DFT results

We ran HSE06 on IrCo₄Pt(112̄0) surface in No. 164 (t_film = 7.8 Å) and found that its net magnetization is 1.49 μ_B/atom.
We ran r²SCAN on copper-site nickel in NbRh₂Cu in No. 123 (1/8 substitution) and found that its unit-cell parameter a is 3.957 Å, its lattice constant c is 3.573 Å, its avg. dopant–NN distance (12 neighbors) is 2.696 Å and its relative change in volume per atom is -0.296 %.
When a thin film exposing the (112̄0) face of VTlF₂ (around 10 Å in thickness, indices relative to the ordered structure's axes) is calculated with WC, the net magnetization is 0.75 μ_B/atom.
When V2GaC in R-3m is calculated with BLYP, the electronic density of states near the Fermi level (within about 0.2 eV) is 0.630 states/eV per atom and the mean Fermi speed is 3.122 10⁵ m/s.
When the (11-20) surface of Cr4AuGaC2 in P-6m2 (5.7 Å film) is calculated with HSE06 (remark: doubtful: it includes the strain energy of another functional's geometry), the γ_surf is 0.72 J/m².
We ran r²SCAN on Pd₂AuAgSn₄(101̄0) surface in No. 164 (t_film = 10.8 Å) and found that its electron work function is 4.33 eV.
When neutral cadmium on the tellurium site (site 3 of 3) in ordered CdSe₀.₂₅Te₀.₇₅ in No. 7 (calculated in a cell of 32 atoms) is calculated with HSE06, the calculated largest energy gap near the Fermi level is 0.473 eV and the calculated E_gap (HOMO-LUMO) is 0.000 eV.
We ran PBEsol on BaMgO₂(010) surface in No. 62 (t_film = 6.9 Å) (remark: doubtful: the cells may differ in a second way, such as a distortion that only some of them made, so their differences needn't come from the stated change) and found that its electron affinity (EA) is 2.39 eV.
When neutral molybdenum on the tungsten site (next to 12 Co, 1 Mo and 3 W) in NbW₂MoCo₈ in No. 156 (pure-element reservoirs, 36-atom supercell) is calculated with vdW-DF2 (remark: doubtful: it includes the strain energy of another functional's geometry), the energy of formation is -0.01 eV.
When Cr₂HfVN₄ in No. 160 is calculated with PBEsol (remark: doubtful; without LO-TO splitting), the highest Γ-point phonon frequency is 611 cm⁻¹.
When iron-site copper in CaIrFeGe₂ in No. 119 (1/5 substitution) is calculated with r2SCAN+rVV10, the electronic density of states near the Fermi level (within about 0.4 eV) is 0.506 states/eV per atom, the spin polarisation near the Fermi level is -6.78 %, the net magnetic moment of the simulation cell (spin only) is 10.92 Bohr magnetons and the highest spin moment of any atom is 2.779 Bohr magnetons.
When 1T-TiS₂ in No. 164 is calculated with GFN1-xTB (tight binding) (remark: doubtful: it relaxed to a cell whose proportions differ from the given one's by over 8%), the atomic volume is 17.3 Å³/atom. In experiments on TiS2 (P-3m1), the volume is 19.14 Å³/atom (diffraction).
We ran MACE-MPA-0 (machine-learned potential) on Ta3Te4 in P63/m and found that its atomic volume is 25.8 Å³/atom.
When Ni₂Se₃(0001) surface in No. 167 (t_film = 13.0 Å) is calculated with HSE06, the calculated band-gap energy is 0.00 eV.
We ran SG4 on CaNbIr₂Al(100) surface in No. 119 (t_film = 4.1 Å) and found that its electron work function is 3.67 eV.
When aluminum-site silicon in WCrFeAl in No. 216 (1/8 substitution) is calculated with PET-OMat-S (machine-learned potential), the substitution energy is -0.28 eV.